Calculated properties

1. Pb6SSe2Te3 [C2], +1.6% biaxial strain in the (100) plane: GFN1-xTB (tight binding) V/N 27.7 Å^3/atom
2. BiAlS3 [R3c]: PBEsol V/N 20.9 Å^3/atom
3. KNiVO4 [R-3]: PBE+U V/N 15.5 Å^3/atom
4. HfZrN [Cmmm], -1% [010] uniaxial strain: PBEsol V/N 15.3 Å^3/atom
5. HfZr3Se8 [P-3m1], +1.6% biaxial strain in the (0001) plane: PET-OMat-S+D3(BJ) (machine-learned potential) V/N 24.9 Å^3/atom
6. 4H-SiC, -1% [11-20] uniaxial strain: PBEsol V/N 10.3 Å^3/atom; vs experimental value: unstrained SiC (R3m): volume = 10.35 Å³/atom (diffraction)
7. wurtzite AlP [P6_3mc]: LDA V/N 20.0 Å^3/atom
8. pyrochlore-type La2Zr2O7, +0.5% [111] uniaxial strain: PET-OMat-S (machine-learned potential) V/N 14.6 Å^3/atom; vs experimental value: unstrained La2Zr2O7 (Fd-3m): volume = 14.26 Å³/atom (diffraction)
9. Zr3Nb2Al3 [P63/mcm]: PBEsol V/N 18.8 Å^3/atom
10. MgCu2CoO4 [Pm]: PBEsol V/N 11.3 Å^3/atom
11. Rb2SnClI5 [I4mm], under 2 GPa pressure: PBE V/N 38.4 Å^3/atom
12. MgAl [R-3m]: r2SCAN V/N 19.1 Å^3/atom
13. PrCr4In8 [I4/mmm]: PBE V/N 21.7 Å^3/atom
14. Ge2ScSbTe5 [R3m]: r²SCAN+rVV10 V/N 29.8 Å^3/atom
15. rock-salt NbC [Fm-3m], -0.8% biaxial strain in the (001) plane: MEAM (force field) V/N 11.7 Å^3/atom; vs experimental value: unstrained NbC (Fm-3m): volume = 11.16 Å³/atom (diffraction)
16. CoPt3GeSi3 [Pm]: PBE V/N 14.7 Å^3/atom
17. HgMgSe2 [R3m]: PBEsol V/N 27.5 Å^3/atom
18. Ag2Ga2SeS3 [P1]: PBEsol V/N 21.7 Å^3/atom
19. CoCuAl3 [P3m1]: PBEsol V/N 13.8 Å^3/atom
20. SrYFe2O5 [I4/mmm]: PBE+U V/N 13.1 Å^3/atom
21. TaB [Fm-3m]: CHGNet 0.3.0 (machine-learned potential) V/N 12.1 Å^3/atom; vs experimental value: TaB (Cmcm): volume = 11.21 Å³/atom (diffraction)
22. CaMgMn2Bi4 [Pmm2], at 4 GPa: LDA (remark: doubtful: the cell isn't fully relaxed) V/N 22.8 Å^3/atom
23. otavite (CdCO3): SevenNet-0 (machine-learned potential) V/N 12.0 Å^3/atom; vs experimental value: volume = 11.39 Å³/atom (diffraction)
24. MnFePd3Ni3 [Amm2], +1.5% [010] uniaxial strain: PBE V/N 13.2 Å^3/atom
25. Co4NiSi10 [R-3m], (10-10) plane strained biaxially by -4.5%: PET-OMat-S (machine-learned potential) V/N 12.4 Å^3/atom
26. rock-salt CsCl [Fm-3m], -0.5% uniaxial strain along [111]: PBE V/N 44.5 Å^3/atom; vs experimental value: unstrained CsCl (Fm-3m): volume = 43.24 Å³/atom (diffraction)
27. Au5Ga [R32]: PBEsol V/N 16.8 Å^3/atom
28. TaPbSe2 [P-6m2]: PW91 V/N 24.9 Å^3/atom; vs experimental value: volume = 23.96 Å³/atom (diffraction)
29. L12 Ni3Ge [Pm-3m]: revTPSS V/N 10.8 Å^3/atom
30. Sn2GeSiO8 [I-4]: LDA V/N 9.8 Å^3/atom
31. alpha-quartz SiO2 [P3221], +3% uniaxial strain along [1-100]: non-SCC DFTB (tight binding) V/N 12.6 Å^3/atom; vs experimental value: unstrained SiO2 (P3221): volume = 12.58 Å³/atom (298 K, diffraction)
32. InN, (10-10) plane strained biaxially by +2%: PBE+D3 V/N 16.1 Å^3/atom; vs experimental value: unstrained InN (P63mc): volume = 15.39 Å³/atom (diffraction)